Simulation summary

Zn2ZrS4 (zinc zirconium sulfide) (P3m1)
functional: r2SCAN+rVV10
calculated band gap: 0.00 eV

Sr2CoTeSe5 (I-4m2)
functional: r2SCAN
largest atomic moment: 2.05 μB
magnetisation: 0.00 T
size of the spin polarisation at Fermi level: 0.00 %
lead of parallel spins over the best other order: -131 meV per magnetic atom

AgBi2Te4 (silver bismuth telluride) (R3)
functional: r2SCAN+rVV10
density: 7.80 g/cm³
energy above competing phases: 28 meV/atom
cohesive energy: 2.79 eV/atom

Mg-W-Ag compound Mg3W5Ag2 (P4/nmm)
functional: r2SCAN
net magnetic moment: 0.00 μB/atom

Au5BO4 (P2_1/c)
functional: r2SCAN
net magnetic moment: 0.00 μB/atom

Fe2Ga2Ge3 (iron gallium germanide) (Amm2)
functional: r2SCAN
calculated band gap: 0.00 eV

BaZnGe (barium zinc germanide) (P6_3/mmc), (11-24) facet
functional: r2SCAN
surface energy: 0.72 J/m2

Au2SbSe3 (C2/m)
functional: r2SCAN+rVV10
density: 8.30 g/cm³
energy above competing phases: 60 meV/atom
cohesive energy: 3.19 eV/atom

Li3Ga3Ge2Si (P-4m2)
functional: r2SCAN
volume: 17.3 Å³/atom

Sr2AlGeRu2O10 (Pc)
functional: r2SCAN+U
shear modulus: 42 GPa
Young's modulus: 114 GPa

CoGaGe (P4/nmm)
functional: r2SCAN
remark: the magnetic order is undecided
largest atomic moment: 0.75 μB
magnetisation: 0.00 T
size of the spin polarisation at Fermi level: 0.00 %
lead of parallel spins over the best other order: -0.7 meV per magnetic atom

RhVO4 (Cmcm)
functional: r2SCAN
net magnetic moment: 0.00 μB/atom

LiTlCd3Zn7Co2S13 (Cm)
functional: r2SCAN
formation energy: -0.82 eV/atom

MnPdPt (Pnma)
functional: r2SCAN
net magnetic moment: 0.00 μB/atom

Au2RuO6 (gold ruthenium oxide) (P2_1/m)
functional: r2SCAN
volume: 16.7 Å³/atom

W3S7 (tungsten sulfide) (R-3m)
functional: r2SCAN+rVV10
volume: 17.8 Å³/atom

Fe6Sn2C (iron tin carbide) (P-3m1)
functional: r2SCAN
largest atomic moment: 2.46 μB
magnetisation: 0.00 T
size of the spin polarisation at Fermi level: 0.00 %
lead of parallel spins over the best other order: -10.9 meV per magnetic atom

Hf-Ni-Al compound Hf2Ni6Al5 (Pm-3)
functional: r2SCAN
calculated band gap: 0.00 eV

manganese disulfide (Pnnm)
functional: r2SCAN+rVV10
volume: 17.2 Å³/atom
lab value: MnS2 (Pa-3): volume = 18.76 Å³/atom (diffraction)

MgZnGa2O5 (magnesium zinc gallium oxide) (P1), ISPIN = 1
functional: r2SCAN+U
density: 5.24 g/cm³

Y2VTe5 (yttrium vanadium telluride) (P-1)
functional: r2SCAN+rVV10
volume: 31.7 Å³/atom

BiPO4 (C2/c), (010) surface
functional: r2SCAN
ionization energy: 7.43 eV

BaLa2MnO6 (Immm)
functional: r2SCAN+U
formation energy: -3.08 eV/atom

V2P4S13 (P-1)
functional: r2SCAN+rVV10
largest atomic moment: 1.71 μB
magnetisation: 0.00 T
lead of parallel spins over the best other order: -1 meV per magnetic atom

Cu4MoO5 (Cm)
functional: r2SCAN
density: 5.44 g/cm³
energy above competing phases: 34 meV/atom
cohesive energy: 4.65 eV/atom

Rh-Pd-Sn compound RhPdSn (Pnma)
functional: r2SCAN
volume: 16.2 Å³/atom

lanthanum orthophosphate (Cmcm), ISPIN = 1
functional: r2SCAN+rVV10
volume: 13.8 Å³/atom
lab value: LaPO4 (P21/c): volume = 12.79 Å³/atom (diffraction)

AIS (P3m1)
functional: HSE06
calculated band gap: 1.69 eV
lab value: AgInS2 (tetragonal chalcopyrite-type): band gap = 1.87 eV

SrCaFeNbO6(001) surface (Cc)
functional: r2SCAN
remark: may be polar
surface energy: 1.20 J/m2

CuF2·2H2O (Pna2_1)
functional: r2SCAN
bulk modulus: 26 GPa

Bi2FeMoO7 (Cc), element: Fe
functional: PBEsol+U+V (U and V by linear response)
largest moment of an atom by PBEsol+U+V: 3.91 μB

Ti2FeCoSi (titanium iron cobalt silicide) (Cm)
functional: r2SCAN
density: 6.08 g/cm³
energy above competing phases: 92 meV/atom
cohesive energy: 5.18 eV/atom
states at Fermi level: 0.68 per eV per atom